Compound	Symmetry	Case	measured	Theory	Result
ScPt5P	P4/mmm	-	-	PET-OMat-S (machine-learned potential)	volume 15.8 Å³/atom
Bi₂Se₂Te	I4/mmm	-	Bi2Se2Te (R-3m): volume = 29.43 Å³/atom (diffraction)	DFT-r2SCAN	volume 30.7 Å³/atom
Rb2Mg3SiAs4	C222	-	-	PET-OMat-S (machine-learned potential)	bulk modulus 22 GPa
ZrMgNa₂Se₄	P2/m	-0.5% biaxial strain in the (010) plane	-	DFT-r2SCAN	volume 22.9 Å³/atom
PdYP	P6₃/mmc	+1% biaxial strain in the (0001) plane	-	HISS	calculated band gap 0.00 eV
KBaTa2O6	Fm-3m	-	-	PET-OMat-S (machine-learned potential)	lowest optical phonon at the zone centre (negative if imaginary) 123.6 cm⁻¹
Cd₂YSbO₆	R3	-	-	DFT-PBEsol	elastic constant C13 108.0 GPa; elastic constant C33 184.9 GPa; elastic constant C44 70.37 GPa; Poisson's ratio (Hill average) 0.315; longitudinal speed of sound in a polycrystal 5.987 km/s; transverse speed of sound in a polycrystal 3.109 km/s
Zr2SSeTe2	Imm2	-	-	DFT-PBEsol	bulk modulus 35 GPa